First-principles data

hexagonal Ag1 Nd3 S7 Sn1 [P63, no. 173], treated as non-magnetic / r2SCAN meta-GGA (remark: 4f levels left out) / calculated energy gap: 2.37 eV
monoclinic Hg2(OH)F3·H2O [Pm, no. 6] / GW (G₀W₀@r2SCAN) / calculated energy gap: 3.36 eV
monoclinic As2 Ba2 O7 [C2, no. 5] / HSE06 hybrid DFT / calculated energy gap: 5.50 eV
Ba(ClO2)2 [Imm2] / GW (G₀W₀@r2SCAN) / calculated energy gap: 5.11 eV
orthorhombic O4 Si1 Sn1 [Cmmm, no. 65] / HSE06 hybrid DFT / calculated energy gap: 4.26 eV
tetragonal Al1 Ta1 [P4/mmm, no. 123] / r2SCAN meta-GGA / calculated energy gap: 0.00 eV [measured: Al1 Ta1 (phase not stated): band gap = 0 eV (metallic, no gap)]
trigonal Se5 Sn3 Te1 [P31m, no. 157], start: r²SCAN / GW (G₀W₀@r2SCAN) / calculated energy gap: 1.11 eV
hexagonal Cd1 Pb1 Pd3 Tl1 [P-6m2, no. 187] / r2SCAN meta-GGA / calculated energy gap: 0.00 eV
monoclinic P2 Th1 [P21/m, no. 11] / r2SCAN meta-GGA / calculated energy gap: 0.00 eV
rhombohedral F2 Li1 Na3 [R-3m, no. 166] / r2SCAN+rVV10 / calculated energy gap: 0.00 eV
TcO3F [P21/c] / HSE06 hybrid DFT / calculated energy gap: 4.33 eV
orthorhombic Be3 F10 K2 Li2 [P21212, no. 18] / HSE06 hybrid DFT / calculated energy gap: 8.65 eV
BaCu4S3 [Cmcm] / r2SCAN+rVV10 / calculated energy gap: 0.19 eV
K2SnAs2 [Ibam] / DD-r2SCANH with spin-orbit coupling / calculated energy gap: 2.17 eV
orthorhombic Ag2 Ge1 S3 [Cmc21, no. 36] / DD-r2SCANH with spin-orbit coupling / calculated energy gap: 1.81 eV [measured: band gap = 2.04 eV (powder, UV-vis diffuse reflectance)]
hexagonal Lu1 N2 Nb1 [P63/mmc, no. 194] / HSE06 hybrid DFT / calculated energy gap: 0.66 eV